First-principles data

Formula & Symmetry & Functional & Result & experiment \\
\hline
Ni2CuSn & #139 & PBEsol & volume 12.8 Å3/atom & Ni2CuSn (Fm-3m): volume = 13.05 Å³/atom (diffraction) \\
MoRhAg & #44 & HSE06 & volume 15.0 Å3/atom & - \\
B11 TiAg & - & PBEsol & density of states within about 0.2 eV of the Fermi energy 0.464 states/eV per atom; average Fermi velocity 3.967 10⁵ m/s & - \\
LaAg3Zn & #8 & rev-vdW-DF2 & density of states within about 0.2 eV of the Fermi energy 0.482 states/eV per atom & - \\